Simulation summary

Within CHGNet 0.3.0 (machine-learned potential), Zr2GeSiO8 [I-4] (-3% biaxial strain in the (001) plane) is found to have a V/N of 10.3 Å^3/atom. Within PET-OMat-S (machine-learned potential), Ti3Nb2N5 [I4/mmm] (+1% uniaxial strain along [100]) is found to have a V/N of 10.3 Å^3/atom. Within PET-MAD-S 1.6 (machine-learned potential), CuGaW2O8 [P2] (-2.4% uniaxial strain along [001]) is found to have an energy relative to the unstrained structure of 4.038 meV/atom and a uniaxial normal stress (compression negative) of -4.976 GPa. MgSnN2 (magnesium tin nitride) [R3m] was studied in PET-OMAD-S (machine-learned potential), where its V/N equals 14.1 Å^3/atom. Sr6GaN5 [P63/mcm] (+3% biaxial strain in the (0001) plane) was studied in DFT-PBEsol, where its effective mass of electrons equals 0.28 mₑ. AlGaIn2N4 [P3m1] (+0.5% biaxial strain in the (11-20) plane) was studied in DFT-PBE, where its a equals 3.377 angstrom, its unit cell dimension c equals 11.12 angstrom, its ρ_calc equals 5.808 g/cm³, its mean nearest-neighbour (NN) spacing equals 1.996 angstrom, its shortest In–neighbor distance in the first coordination shell equals 2.124 angstrom and its longest In–neighbour distance in the first coordination sphere equals 2.214 angstrom. HfGeSi2O8 [I-4m2] (+1% biaxial strain in the (110) plane) was studied in DFT-PBEsol, where its calculated band gap equals 1.48 eV. Within PBE+D3(BJ), Mo2SSe3 [P3m1] (+1.5% biaxial strain in the (0001) plane) is found to have a frequency of the lowest Γ-point optical mode (negative values denote imaginary frequencies) of 30.02 cm^-1. Within r2SCAN+D3(BJ), In8TeS3Se4 [P3m1] (+1% uniaxial strain along [1-100]) is found to have an average lateral strain of -0.274 %. Within DFT (LDA), calcite-type titanium(III) borate is found to have a net magnetic moment μ of 0.20 μB per atom. stannite Cu2CdSnSe4 [I-42m] (at 1 GPa) was studied in DFT-r2SCAN, where its volume strain εV equals -1.561 %. In the lab, Mg0.2Zn0.8O (wurtzite, P63mc) shows a band gap of 3.58 eV (film, 300 K, UV-Vis transmittance and reflectance). ordered Mg0.2Zn0.8O [Cm] (+2% biaxial strain in the (100) plane) was studied in HSE06@PBE, where its calculated band gap equals 2.66 eV. Experimentally, NiBe (Pm-3m) has a density of 6.25 g/cm³ (B2) and a = 2.61 Å (B2). Within DFT-PBE, B2 nickel beryllide is found to have a ρ_calc of 6.310 g/cm³, a mean nearest-neighbour (NN) spacing of 2.262 angstrom, an a of 2.612 angstrom and a mean bond length between the Be site and its 8 nearest neighbours of 2.262 angstrom. Within PBE+U, Mn3AgF10 [Fddd] is found to have a largest on-site spin moment of 3.950 Bohr magnetons. Within MACE-MPA-0 (machine-learned potential), Ti2ZrPb3O9 [Cmm2] is found to have a polycrystalline shear modulus in the Voigt-Reuss-Hill approximation of 33.11 GPa and a modulus of elasticity (Hill average) of 85.45 GPa. When unstrained CrSb (NiAs type, P63/mmc) is measured, a = 4.115, c = 5.493 Å (298 K). When unstrained CrSb (hexagonal, P63/mmc) is measured, the density is 7.11 g/cm³ (298 K). Within DFT-PBEsol, NiAs-type chromium monoantimonide [P63/mmc] (+2.4% biaxial strain in the (10-10) plane) is found to have a unit cell dimension c of 5.867 angstrom, a ρ_calc of 7.273 g/cm³, a mean nearest-neighbour (NN) spacing of 2.702 angstrom, a shortest Cr–neighbor distance in the first coordination shell of 2.702 angstrom, a longest Cr–neighbour distance in the first coordination sphere of 2.933 angstrom and a (10-10) out-of-plane strain of -2.061 %. Within DFT-PBEsol, ordered Ti0.75Hf0.25 [P63/mmc] is found to have a formation energy of 0.02 eV/atom. Within DFT-PBEsol, a sheet of MoS2 (on the lattice of MoSe2) is found to have a frequency of the lowest Γ-point optical mode (negative values denote imaginary frequencies) of 273.2 cm^-1. Within PBE+D3(BJ), SnSSe [Cm] (+1.6% biaxial strain in the (001) plane, other dimensions held) is found to have a mean nearest-neighbour (NN) spacing of 2.655 angstrom, a shortest S–neighbor distance in the first coordination shell of 2.612 angstrom and a longest S–neighbour distance in the first coordination sphere of 2.639 angstrom. Ni4CoSi10 [Immm] (+3% uniaxial strain along [001], other dimensions held) was studied in GFN1-xTB (tight binding), where its energy relative to the unstrained structure equals -5.929 meV/atom and its uniaxial normal stress (compression negative) equals -5.013 GPa. In experiments on YHg (Pm-3m), the volume is 24.92 Å³/atom (diffraction). YHg [Pm-3m] was studied in DFT-r2SCAN, where its V/N equals 25.4 Å^3/atom. Hf2LaKO6 [P4/mmm] (at 6 GPa) was studied in HSE06@PBE, where its calculated band gap equals 5.31 eV. NiCo3Si8 [C2/m] (-1% biaxial strain in the (001) plane) was studied in GFN1-xTB (tight binding), where its energy relative to the unstrained structure equals 1.351 meV/atom and its direction-averaged in-plane stress σip (positive for tension) equals -1.608 GPa. ZrSc2SiO7 [Cm] was studied in SevenNet-l3i5 (machine-learned potential), where its bulk modulus K equals 115 GPa. Within PET-MAD-S 1.6 (machine-learned potential), ordered In0.75Ga0.25Te [Cmmm] is found to have a frequency of the lowest Γ-point optical mode (negative values denote imaginary frequencies) of 34.12 cm^-1. Within DFT-PBE, NiCu [Cmmm] (at 12 GPa) is found to have a longest Ni–neighbour distance in the first coordination sphere of 2.882 angstrom and a volume strain εV of -5.842 %. Ag4Zn3Sc [Im-3m] was studied in DFT-PBE, where its ρ_calc equals 8.059 g/cm³, its mean nearest-neighbour (NN) spacing equals 2.823 angstrom, its a equals 6.520 angstrom and its mean bond length between the Zn site and its 8 nearest neighbours equals 2.823 angstrom. Al4AsN3 [P-43m] was studied in r2SCAN0 (remark: doubtful: the k-mesh, or the interpolation on it, may be too coarse), where its calculated Eg (direct) equals 0.597 eV. Within DFT-PBE, Al3VO6 [R3] (+2% biaxial strain in the (0001) plane) (remark: doubtful) is found to have an energy relative to the unstrained structure of 10.39 meV/atom. Within DFT-r2SCAN, Zn2SnSiO6 [R3] (+1% biaxial strain in the (11-20) plane) is found to have an energy relative to the unstrained structure of 2.139 meV/atom and a direction-averaged in-plane stress σip (positive for tension) of 3.717 GPa. When VCa2N3 (C2/c) at ambient pressure is measured, the volume is 14.09 Å³/atom (293 K, diffraction). Within MACE-MPA-0 (machine-learned potential), VCa2N3 [C2/c] (at 4 GPa) is found to have a V/N of 13.6 Å^3/atom. CuPt-type Ga0.5In0.5As was studied in PBEsol+D3, where its V/N equals 25.5 Å^3/atom.